GeMo4S8 (F-43m) was studied in DFT-HSE06, where its calculated min. direct gap equals 1.09 eV.

Within DFT-r2SCAN, cubic Hg$_2$Ir$_2$O$_7$ (Fd$\bar{3}$m) is found to have a formation enthalpy of -0.71 eV per atom.

hexagonal In$_2$Bi (P6$_3$/mmc) was studied in DFT-r2SCAN, where its formation enthalpy equals 0.03 eV per atom.

Ba3PdZn2 (Pnma) was studied in DFT-r2SCAN, where its magnetization M equals 0.00 μ_B/atom.

The (010) face of orthorhombic ScHf$_2$Sb (Cmcm) was studied in DFT-r2SCAN, where its E$_{vac}$ − E$_F$ equals 2.79 eV.

The (010) face of orthorhombic Hf$_2$Cu$_2$Ga$_3$ (Cmmm) was studied in DFT-r2SCAN (remark: on (010), next to Hf), where its DFT-r2SCAN energy of side-by-side NH$_3$ dissociation products equals -1.57 eV.

The (30$\bar{1}$) face of monoclinic ordered MgSiAs$_{1.5}$P$_{0.5}$ (C2) was studied in DFT-r2SCAN, where its surface formation energy equals 0.78 J m⁻².

Within r²SCAN+rVV10, Nb2Se3 (P21/m) is found to have a formation enthalpy of -1.02 eV per atom.

Within DFT-r2SCAN, orthorhombic LiMoSbO$_6$ (Pna2$_1$) is found to have a density of 4.76 g/cm³, an energy above the convex hull of competing phases of 176 meV atom⁻¹ and an E$_{coh}$ per atom of 4.78 eV per atom.

The (101) face of orthorhombic CaPtZn$_2$ (Pnma) was studied in DFT-r2SCAN, where its E$_{vac}$ − E$_F$ equals 2.38 eV.

Interstitial H in TiSn4O10 (P-1) was studied in the study of a defect in HSE06 (with r²SCAN's lattice and size correction), where its deepest defect energy level above the VBM or below the CBM, whichever is closer (DFT-HSE06) equals 0.52 eV, its HSE06 donor ionisation energy of interstitial hydrogen (level below E$_C$) equals 0.52 eV and its formation energy of interstitial H⁺ at the valence band maximum (HSE06, relative to H$_2$ gas) equals -2.09 eV.

monoclinic Au$_2$CdSn (P2$_1$/m) was studied in DFT-r2SCAN, where its magnetization M equals 0.00 μ_B/atom.

Within r²SCAN+rVV10, TiV2O4 (Cmmm) is found to have a largest site-resolved magnetic moment of 1.91 μB, a net magnetization of 0.00 T and a ferromagnetic stabilization energy relative to the lowest competing magnetic order of -292 meV per magnetic atom.

monoclinic CuTaO$_3$ (C2/m) was studied in DFT-HSE06, where its calculated min. direct gap equals 2.93 eV and its calculated SOC-corrected band gap equals 2.85 eV. When CuTaO3 (R-3c) is measured, the band gap is 2.23 eV (powder, diffuse reflectance).

Within DFT-r2SCAN, the (112) face of tetragonal Mn$_5$SiB$_2$ (I4/mcm) is found to have a surface formation energy of 2.24 J m⁻².

Within r²SCAN+rVV10, cubic PtIn$_{31}$Sb$_{32}$ (P$\bar{4}$3m) is found to have a magnetization M of 0.00 μ_B/atom.

Within r²SCAN+rVV10, Ta2Te (P4/nmm) is found to have an incompressibility of 73 GPa.

hexagonal Nd$_3$WO$_6$(BO$_3$) (P6$_3$) was studied in DFT-r2SCAN, where its cell volume per atom equals 13.0 Å³ per atom.

Within r²SCAN+rVV10, PdSbAs (P213) is found to have a magnetization M of 0.00 μ_B/atom.

Within DFT-r2SCAN, tetragonal Sr$_3$Si$_2$O$_7$ (I4/mmm) (no spin) is found to have a density of 5.39 g/cm³ and an E$_{coh}$ per atom of 5.92 eV per atom.

Within DFT-r2SCAN, orthorhombic TiV$_2$B (Cmcm) (no spin) is found to have a cell volume per atom of 12.2 Å³ per atom.

Cd4Al6O12Te (I-43m) was studied in DFT-r2SCAN, where its magnetization M equals 0.00 μ_B/atom.

Within DFT-HSE06, tetragonal ordered CdTe$_{0.5}$Se$_{0.5}$ (P$\bar{4}$m2) is found to have a calculated min. direct gap of 1.35 eV.

Within DFT-r2SCAN, CaBi2Ta2O9 (Cmc21) is found to have a density of 8.54 g/cm³, an energy above the convex hull of competing phases of -25 meV atom⁻¹ and an E$_{coh}$ per atom of 6.02 eV per atom.

half-Heusler MnNiSb was studied in DFT-r2SCAN, where its magnetization M equals 1.35 μ_B/atom. In experiments on MnNiSb (F-43m), the saturation moment per atom is 1.28 μB (C1b).

Within the study of a defect (r²SCAN+rVV10, against HSE06's band edges), a Sn-on-Te substitution in tetragonal CdBe$_4$Te$_5$ (I$\bar{4}$m2) is found to have a defect formation energy E$_f$ (E$_F$ at midgap, most favorable chemical potentials) of 1.01 eV.

InAlTe3 (Cc) was studied in DFT-HSE06, where its calculated electronic band gap equals 1.84 eV.

Within DFT-r2SCAN, orthorhombic Y$_3$Ir$_3$Al (Cmcm) is found to have a cell volume per atom of 20.6 Å³ per atom.

Within DFT-r2SCAN, triclinic Y$_{16}$CuSe$_{15}$S$_{16}$ (P1) is found to have a formation enthalpy of -1.95 eV per atom.

The (103) face of tetragonal KCuSn$_3$ (I4mm) was studied in RPBE (remark: relaxed again to a volume 8% larger than its try's), where its DFT (RPBE) adsorption energy for O* equals 0.25 eV, its RPBE adsorption energy of OH equals -0.53 eV and its O adsorption energy minus OH adsorption energy (RPBE) equals 0.78 eV.

The (211) face of cubic Tb$_2$PtZn (Fm$\bar{3}$m) was studied in DFT-r2SCAN, where its E$_{vac}$ − E$_F$ equals 3.13 eV.

TiP (F-43m) was studied in DFT-r2SCAN, where its cell volume per atom equals 21.2 Å³ per atom.